PET-OMat-S (machine-learned potential) predicts that MnFe5Co2 (space group I4/mmm) (remark: without LO-TO splitting) has a highest optical phonon frequency at Γ of 313 cm⁻¹. SevenNet-0 (machine-learned potential) gives PbSnZnSe₃ (space group I4mm) (remark: without LO-TO splitting) a highest optical phonon frequency at Γ of 178 cm⁻¹. DFT-PBEsol predicts that Ba₂Pd₆GeAs (space group R3̄m) (remark: without LO-TO splitting) has a highest optical phonon frequency at Γ of 295 cm⁻¹. r²SCAN+D3(BJ) gives C₅H₅NTe₃ (space group P1̄) (remark: without LO-TO splitting) a highest optical phonon frequency at Γ of 3122 cm⁻¹. SevenNet-l3i5 (machine-learned potential) gives Hf₄Ni₃Au (space group Pm) (remark: without LO-TO splitting) a highest optical phonon frequency at Γ of 194 cm⁻¹. DFT-PBEsol predicts that HfCr₃C₂N₂ (space group R3̄m) (remark: not the ground state; without LO-TO splitting) has a highest optical phonon frequency at Γ of 666 cm⁻¹. rVV10 predicts that C10H9BrN2O (space group P-1) (remark: without LO-TO splitting) has a highest optical phonon frequency at Γ of 3196 cm⁻¹. PET-MAD-S 1.6 (machine-learned potential) gives YIn2AlP4 (space group I4/mmm) (remark: without LO-TO splitting) a highest optical phonon frequency at Γ of 357 cm⁻¹. When CO2 (alpha-CO2 (cubic), Pa-3) is measured, the highest zone-centre phonon is 2344 cm⁻¹ (film, 65 K, infrared transmission spectroscopy). SevenNet-l3i5+D3(BJ) (machine-learned potential) predicts that CO2 (space group Pa-3) (at 4 GPa) (remark: without LO-TO splitting) has a highest optical phonon frequency at Γ of 2274 cm⁻¹. MACE-MPA-0 (machine-learned potential) gives Sr₂HfSbO₆ (space group P2₁/c) (remark: without LO-TO splitting) a highest optical phonon frequency at Γ of 667 cm⁻¹. DFT-PBEsol gives Ba₂In₆Cd (space group P3̄m1) (remark: without LO-TO splitting) a highest optical phonon frequency at Γ of 136 cm⁻¹. GFN1-xTB (tight binding) predicts that Bi₃SbSeTe₅ (space group R3m) (remark: without LO-TO splitting) has a highest optical phonon frequency at Γ of 215 cm⁻¹. DFT-PBEsol predicts that Ba₂CoAl (space group R3m) (remark: without LO-TO splitting) has a highest optical phonon frequency at Γ of 289 cm⁻¹. DFT-PBEsol predicts that Sr₂ZrRuO₆ (space group Fm3̄m) (remark: without LO-TO splitting) has a highest optical phonon frequency at Γ of 833 cm⁻¹. DFT-HSE06 predicts that ZrPd5In (space group P4/mmm) (remark: without LO-TO splitting) has a highest optical phonon frequency at Γ of 211 cm⁻¹. PET-OMat-S (machine-learned potential) gives Ti₂Co₃Ni₂Al₃ (space group P4mm) (remark: without LO-TO splitting) a highest optical phonon frequency at Γ of 358 cm⁻¹. r²SCAN+D3(BJ) gives C₁₀Br₈N₂ (space group P2₁/c) (remark: without LO-TO splitting) a highest optical phonon frequency at Γ of 2150 cm⁻¹. DFT-PBEsol predicts that TiMo₄Ge₃ (space group I4/mmm) (remark: without LO-TO splitting) has a highest optical phonon frequency at Γ of 271 cm⁻¹. EAM (force field) gives Fe3Co4Pt3 (space group P3m1) (remark: without LO-TO splitting) a highest optical phonon frequency at Γ of 303 cm⁻¹. SevenNet-0 (machine-learned potential) gives ZnHfO₃ (space group R3c) (remark: without LO-TO splitting) a highest optical phonon frequency at Γ of 729 cm⁻¹. DFT-r2SCAN gives CsCdInCl₆ (space group P312) (remark: without LO-TO splitting) a highest optical phonon frequency at Γ of 268 cm⁻¹. PET-MAD-S 1.6 (machine-learned potential) predicts that CdZnSeTe (space group R3m) (keeping the MgZnSeTe lattice) (remark: without LO-TO splitting) has a highest optical phonon frequency at Γ of 192 cm⁻¹. DFT-r2SCAN predicts that NaBaCdP (space group P4/nmm) (remark: without LO-TO splitting) has a highest optical phonon frequency at Γ of 206 cm⁻¹. SevenNet-0 (machine-learned potential) predicts that MgLaNO (space group Pca21) (remark: without LO-TO splitting) has a highest optical phonon frequency at Γ of 548 cm⁻¹.